Calculated properties

crystal  symmetry  method  result  measured
tetragonal CeC2  I4/mmm  OFR2  volume 14.6 Å³/atom  volume = 16.21 Å³/atom (diffraction)
demicheleite-(Br) (BiSBr)  Pnma  LAK  volume 30.0 Å³/atom  volume = 26.00 Å³/atom (diffraction)
brannerite-type MgV2O6  C2/m  r2SCAN  formation energy -2.68 eV/atom  formation enthalpy = -2200 kJ/mol (298 K, Kubaschewski's thermochemical tables)
CoF2  P42/mnm  PBEsol  volume 11.4 Å³/atom  volume = 11.68 Å³/atom (diffraction)